Simulation summary

r²SCAN run on HfNb3Fe8 (P3m1) finished: states at the Fermi level = 0.80 per eV per atom
r²SCAN run on CaMg2Pd4Sn (R-3m) finished: mean Bader charge (Ca) = 1.33 e, mean Bader charge (Mg) = 1.56 e, mean Bader charge (Pd) = -1.21 e, mean Bader charge (Sn) = 0.38 e
r²SCAN run on Lu2WO6 (P2/c) finished: shear modulus = 85.5 GPa, Young's modulus = 221 GPa, Poisson ratio = 0.29, density = 9.75 g/cm³, hydrostatic bulk modulus = 178 GPa, universal anisotropy index = 0.20
r²SCAN run on La2PdPtZn4 (Amm2) finished: states at the Fermi level per eV per atom of its element (La 5d) = 0.81, states at the Fermi level per eV per atom of its element (La 4f) = 0.11, states at the Fermi level per eV per atom of its element (Pd 4d) = 0.12, states at the Fermi level per eV per atom of its element (Pt 5d) = 0.16, states at the Fermi level per eV per atom of its element (Zn 3d) = 0.008
r²SCAN run on Y2CuAg (Amm2) finished: reflectance (450 nm) = 44 %, reflectance (550 nm) = 58 %, reflectance (633 nm) = 67 %, reflectance (650 nm) = 67 %
r²SCAN run on Er3InN (Pm-3m) finished: volume = 21.2 Å³/atom; vs expt.: volume = 21.25 Å³/atom (diffraction)
r²SCAN run on Sc3Ru4Sn (R-3m) finished: mean Bader charge (Sc) = 1.51 e, mean Bader charge (Ru) = -1.21 e, mean Bader charge (Sn) = 0.32 e
r²SCAN run on Pt3GeSi2 (P2_1/m) finished: theoretical band gap = 0.00 eV
r²SCAN run on Ba8Y4CuW3O24 (I4/mmm) finished: density = 6.80 g/cm³
r²SCAN shifted to the HSE06 gap run on FrSbBrF3 (P-1) finished: onset of direct absorption at 1 per μm = 5.00 eV, theoretical onset above band gap = 0.15 eV, onset of direct absorption at 10 per μm = 5.12 eV, direct absorption at 589 nm = 0.00 per μm, efficiency of an ideal solar cell 0.5 μm thick by direct absorption = 0.0 %
r²SCAN run on ordered Na2ZnSn0.5Ge0.5 (Amm2) finished: interband ε2 (3 eV) = 13, interband ε2 (5 eV) = 4.2
r²SCAN+rVV10 run on C5H4O3N2 (Cmc2_1) finished: electrons per atom (filled shells, N 2p) = 3.8, band centre from the valence band top (filled shells, N 2p) = -6.20 eV